r2SCAN predicts that Ba2 Pt1 Zn6 (P-3m1) has a volume of 22.7 Å³ per atom.
r2SCAN gives In1 Sr4 Zn1 (P4/mmm) a volume of 39.2 Å³ per atom.
r2SCAN gives Hf1 In1 Pt1 Rh1 (I-4m2) a volume of 17.0 Å³ per atom.
r2SCAN predicts that Cs1 N1 O3 Os1 (Pnma) has a volume of 20.6 Å³ per atom. Measurements on Cs1 N1 O3 Os1 (Pnma) find a volume of 20.53 Å³/atom (diffraction).
r2SCAN gives Cr2 Ga3 V3 (Imm2) a volume of 14.1 Å³ per atom.
r2SCAN+rVV10 gives Br6 In2 Na1 Np1 (R3) a volume of 34.7 Å³ per atom.
r2SCAN predicts that B1 Co3 Fe1 La1 (P6/mmm) has a volume of 13.1 Å³ per atom.
r2SCAN gives Ag1 Nb1 Pt6 (P4/mmm) a volume of 15.6 Å³ per atom.
r2SCAN+rVV10 predicts that Br4 I2 Rb2 Tc1 (C2/m) has a volume of 34.4 Å³ per atom.
r2SCAN gives Al1 Ni3 Ta2 (P6_3/mmc) a volume of 13.2 Å³ per atom.
r2SCAN predicts that F9 Li1 Pb2 Rb3 (P-3m1) has a volume of 17.8 Å³ per atom.
r2SCAN predicts that Ag2 Al1 Ga1 (Pmm2) has a volume of 16.6 Å³ per atom.
r2SCAN gives Pr1 Zn3 (Pnma) a volume of 19.6 Å³ per atom.
r2SCAN predicts that KBi(IO3)3(OH) (P-1) has a volume of 15.6 Å³ per atom. Experiment gives KBi(IO3)3(OH) (P-1) a volume of 15.04 Å³/atom (293 K, diffraction).
r2SCAN gives Ca6 Pd1 Pt5 (Cmmm) a volume of 20.9 Å³ per atom.
r2SCAN+U gives Ba4 Co2 Mo1 Nb1 O12 (Cmmm) a volume of 13.3 Å³ per atom.
r2SCAN gives Pt4CuZn3 (I4/mmm) a volume of 14.0 Å³ per atom.
r2SCAN predicts that Mg1 N1 Sc3 (Cm) has a volume of 19.0 Å³ per atom.
r2SCAN predicts that Si1 Ta2 Zr1 (Cmcm) has a volume of 18.1 Å³ per atom.
r2SCAN gives CrRh6Pd (P4/mmm) a volume of 13.8 Å³ per atom.
r2SCAN predicts that Au12 Cu1 Zn7 (R-3) has a volume of 16.7 Å³ per atom.
r2SCAN+U gives Fe1 O6 Sr2 Ta1 (Fm-3m) a volume of 12.6 Å³ per atom. In the lab, Fe1 O6 Sr2 Ta1 (P21/c) shows a volume of 12.57 Å³/atom (diffraction).
r2SCAN gives N2 Ti1 Zr2 (C2/m) a volume of 13.5 Å³ per atom.
r2SCAN gives Cu1 Ge1 (P6_3/mmc) a volume of 15.2 Å³ per atom.